Calculated properties

GaSe (#216) by PBEsol -> density of states N(E) averaged over approximately E$_{F}$ ± 0.2 eV 0.805 states/eV per atom, Fermi-surface average of v$_{F}$ 4.031 10⁵ m/s, total energy with respect to the I4/mmm structure 236.0 meV/atom
zinc-blende MgTe, under biaxial strain of +0.5% in the (110) plane by HSE06@PBE -> calculated energy band gap 3.2 eV; vs experiment: unstrained MgTe (F-43m): band gap 3.67 eV (2 K)
HfTi3N2 (P4mm) by HSE06 -> density of states N(E) averaged over approximately E$_{F}$ ± 0.2 eV 0.336 states/eV per atom
ordered Hf$_{0.25}$Zr$_{0.5}$Ti$_{0.25}$N (#5) by MACE-MPA-0 (machine-learned potential) -> mean atomic volume 12 Å³ per atom
Ga$_{3}$VO$_{7}$ (#160) by r2SCAN50 -> calculated energy band gap 8.7 eV
Pb$_{3}$Cd$_{2}$Se$_{5}$ (#166) by SevenNet-0 (machine-learned potential) -> C$_{44}$ 25.37 GPa, ν$_{H}$ 0.333, v$_{L}$ (polycrystal) 3.172 km s⁻¹, polycrystalline shear wave velocity 1.589 km s⁻¹, Debye temperature (elastic) 176.1 K
Lu3HfZn2Al6 (R3m) by PBEsol -> ΔE$_{f}$ -0.4 eV/atom
Cs2InBiI6 (Fm-3m, no. 225) by PBEsol -> mean atomic volume 47 Å³ per atom
CrMn$_{2}$Cu (#225) by PBEsol (remark: doubtful) -> ΔE$_{f}$ 0.2 eV/atom
L12 AlCo$_{3}$ by PBEsol (remark: doubtful) -> mean atomic volume 11 Å³ per atom
FeAu7 (I4/mmm) by PBEsol -> mean atomic volume 17 Å³ per atom
Fe$_{3}$GeO$_{4}$ (#121), P = 3 GPa by HSE06 (remark: not the ground state) -> density of states N(E) averaged over approximately E$_{F}$ ± 0.2 eV 0.150 states/eV per atom, near-E$_{F}$ spin polarization -100 %, max. atomic spin moment m$_{s}$ 3.759 Bohr magnetons
Mn$_{6}$S$_{3}$SeTe$_{2}$ (#8), using the Zn$_{6}$S$_{3}$SeTe$_{2}$ cell parameters by PBEsol -> mean Mn-site bond distance (CN = 4) 2.479 angstrom
SrTiSb2 (R-3m) by PET-OMAD-S (machine-learned potential) -> compression modulus 55 GPa
Y2Ga4AlInN8 (Amm2) by PET-OMat-S (machine-learned potential) -> ΔE$_{f}$ -0.7 eV/atom
VSn4S6Se4 (P3m1) by r2SCAN+rVV10 -> density of states N(E) averaged over approximately E$_{F}$ ± 0.4 eV 0.205 states/eV per atom, near-E$_{F}$ spin polarization 70.60 %, max. atomic spin moment m$_{s}$ 1.622 Bohr magnetons
MnAg$_{5}$Al (#123) by AM05 -> net magnetization 0.0 μB per atom
Ge$_{5}$C (#69) by SG4 -> density of states N(E) averaged over approximately E$_{F}$ ± 0.4 eV 0.173 states/eV per atom
YPd2Tl3 (P6/mmm) by PBEsol -> ΔE$_{f}$ -0.2 eV/atom
Pt$_{5}$CoAl$_{4}$ (#123) by BEEF-vdW (remark: doubtful: it relaxed to a cell whose proportions differ from the given one's by over 8%) -> ΔE$_{f}$ -0.7 eV/atom
Cu$_{4}$AgAl$_{5}$ (#123) by PET-OMat-S (machine-learned potential) -> mean atomic volume 14 Å³ per atom
RhCoRu2Ni2 (Cm) by LDA -> net magnetization 0.3 μB per atom
CuAuNiSn$_{2}$ (#156), using the CuAuAgSn$_{2}$ cell parameters by PBEsol -> density of states N(E) averaged over approximately E$_{F}$ ± 0.2 eV 0.405 states/eV per atom
Ni7AuIn4 (P-6m2) by MACE-MPA-0 (machine-learned potential) (remark: without LO-TO splitting) -> highest Γ-point phonon frequency 227 cm⁻¹
Y$_{2}$OsPt$_{3}$Si$_{4}$ (#115), ε$_{biax}$ = +2.4% in the (001) plane, all other strains zero by r²SCAN -> calculated energy band gap 0.0 eV
AgMnSe2 (R3m) by PBEsol -> ΔE$_{f}$ -0.2 eV/atom
Ga$_{3}$S$_{4}$ (#12) by HSE06 (remark: doubtful: it includes the strain energy of another functional's geometry) -> ΔE$_{f}$ -0.5 eV/atom
RbMgCrCl$_{6}$ (#149), ferromagnetic (0001) planes stacked antiferromagnetically by HSE06 -> calculated energy band gap 4.2 eV
Cd$_{3}$MnTe$_{4}$ (#160), FM state by Hartree-Fock -> max. atomic spin moment m$_{s}$ 4.752 Bohr magnetons
Hg2ZnSb2 (P3m1), -1% biaxial strain in the (0001) plane by LDA -> calculated energy band gap 0.0 eV
BeZn$_{3}$Se$_{2}$Te$_{2}$ (#25) by PET-MAD-S 1.6 (machine-learned potential) (remark: without LO-TO splitting) -> highest Γ-point phonon frequency 478 cm⁻¹
C$_{10}$H$_{8}$I$_{2}$N$_{2}$Pt (#15) by HSE06+D3 -> calculated minimum direct band gap 2.600 eV